DFT results

## Pt3CuAu5 [P31m]
r²SCAN results
calculated bandgap: 0.00 eV

## hexagonal dimolybdenum boride [P6_3/mmc, no. 194]
r²SCAN results
calculated bandgap: 0.00 eV
measured: Mo2B (I4/mcm): band gap 0 eV (a metal, no gap)

## rhombohedral Bi1 C2 Hf3 Zn1 [R3m, no. 160]
r²SCAN results
calculated bandgap: 0.00 eV

## orthorhombic carbon dioxide [Cmce, no. 64]
DD-RSH-CAM results
calculated bandgap: 12.16 eV